Calculated properties

Compound  Symmetry  Case  Functional  Remark  Result  measured
hexagonal Sc₃Pb  P6₃/mmc  -  PBEsol+SOC  -  electronic density of states near the Fermi level (within about 0.2 eV) 1.960 states/eV per atom  -
tetragonal BeMgSn₂As₄  I-4  -  DFT-HSE06  -  calculated electronic band gap 1.24 eV  -
monoclinic CuAl  P2/m  -  rev-vdW-DF2  -  volume per atom 13.5 Å^3/atom  CuAl (C2/m): volume 14.03 Å³/atom (diffraction)
tetragonal ZrHf₂W  P4/mmm  -  DFT-PBEsol  -  volume per atom 19.9 Å^3/atom  -
monoclinic Ag₃SiF₇  Cm  -  DFT-PBEsol  -  minimum first-shell coordination distance d_min of F 1.685 Å; longest F bond length in the first coordination shell 2.212 Å  -
Cu2CaSnSSe3  Cm  -  TASK  doubtful  harmonic mean of the directional hole effective masses 0.907 m_0  -
tetragonal Ti₃Cu₄  I4/mmm  uniaxial [001] strain of +1%, laterally clamped  EAM (force field)  doubtful: it relaxed to a cell whose proportions differ from the given one's by over 8%  strain energy E_s 0.581 meV atom⁻¹; uniaxial stress σ (positive in tension) 1.268 GPa  -
Hg4S3Te  Cm  -  PET-OMat-S (machine-learned potential)  -  volume per atom 29.3 Å^3/atom  -
TiSTe  P-3m1  -4.5% biaxial strain in the (0001) plane  DFT (LDA)  -  volume per atom 19.6 Å^3/atom  -
cubic ScCu₄Cd  F-43m  -1.2% (110) biaxial strain  DFT-r2SCAN  -  volume per atom 14.0 Å^3/atom  -
Mg2AgGaTe4  I-42m  +3% uniaxial strain along [001]  DFT-HSE06  -  volume per atom 32.6 Å^3/atom  -
hexagonal TiSiO₄ (titanium orthosilicate)  P6₃mc  -  GAM  -  minimum optical phonon frequency ω_min at the Γ point (imaginary modes negative) -34.57 cm^-1; mean high-frequency relative permittivity 2.610; mean long-wavelength refractive index 1.616; n_e − n_o 0.004  -
orthorhombic CuSiSO₂  Pmc2₁  at 4 gigapascals  rVV10  -  minimum optical phonon frequency ω_min at the Γ point (imaginary modes negative) 71.70 cm^-1  -
V5RhGa2  P-4m2  -  r²SCAN+SOC  -  volume per atom 13.3 Å^3/atom  -
tetragonal Ga₄GeP₂Se  I-42m  -  DFT-PBEsol  -  minimum optical phonon frequency ω_min at the Γ point (imaginary modes negative) 79.37 cm^-1  -
tetragonal Sr₅Se₄Te  I4/m  -  BEEF-vdW  -  volume per atom 33.3 Å^3/atom  -
Pd3Au  I4/mmm  -1.5% biaxial strain in the (100) plane  DFT-r2SCAN  -  calculated electronic band gap 0.00 eV  -
rhombohedral LuRhF₆  R-3  -  DFT-PBEsol  without LO-TO splitting  highest-frequency Γ mode without LO–TO splitting 620 cm^-1  -
Ba2CoAuN  P4/mmm  at 1.5 GPa  PBEsol+DMFT  -  largest lasting magnetic moment of any d shell in the paramagnetic regime 0.978 μB; largest equal-time local magnetic moment of any d shell 1.747 μB; m*/m_band 2.432  -
AgAuCuZn  Pmmm  -  DFT-PBEsol  -  minimum optical phonon frequency ω_min at the Γ point (imaginary modes negative) 91.10 cm^-1  -
monoclinic Cd₄SeTe₃  Pm  -1.5% (001) biaxial strain  DFT-PBEsol  -  minimum optical phonon frequency ω_min at the Γ point (imaginary modes negative) 24.15 cm^-1  -
tetragonal CoMn₂Ni  P4/mmm  -  RPA@PBEsol  not the ground state; doubtful: it includes the strain energy of another functional's geometry  formation energy 0.10 eV/atom  -
rhombohedral Li₄SrSb₂  R-3m  -  DFT (LDA)  -  conduction-band effective mass 0.35 m_0  -
rhombohedral Sc₂ZnSiO₆  R3  -  LDA+U  -  elastic stiffness constant C33 219.7 GPa; elastic stiffness constant C44 67.41 GPa; ν_VRH 0.314; aggregate compressional wave velocity V_P 7.694 km s⁻¹; polycrystalline shear wave velocity 4.008 km s⁻¹; Debye temperature derived from elastic moduli 623.0 K  -
trigonal Cd₂MnCl₆  P-31m  -  rVV10  -  total magnetic moment per atom 0.56 μB per atom  -
orthorhombic ScSbO₄  Cmmm  under uniaxial strain of +1.6% in the [010] direction  DFT-r2SCAN  -  volume per atom 12.1 Å^3/atom  -
orthorhombic Lu₂S₂Te  Immm  -  LAK  -  conduction-band effective mass 0.36 m_0  -
tetragonal TaRh₂Al  P4/mmm  -  optB88-vdW  -  volume per atom 14.7 Å^3/atom  -
tetragonal SrIr₂In₂  I4/mmm  -  r²SCAN+rVV10  -  electronic density of states near the Fermi level (within about 0.2 eV) 0.427 states/eV per atom  -
trigonal InGa₃Te₃Se  P3m1  -  r²SCAN+D3(BJ)  -  conduction-band effective mass 0.29 m_0  -
tetragonal ZrCo₂Zn  I4/mmm  constrained to the VCo₂Zn lattice  DFT-PBEsol  -  calculated electronic band gap 0.00 eV  -
cubic TaAgCo₄  F-43m  -  DFT-PBEsol  -  volume per atom 12.1 Å^3/atom  -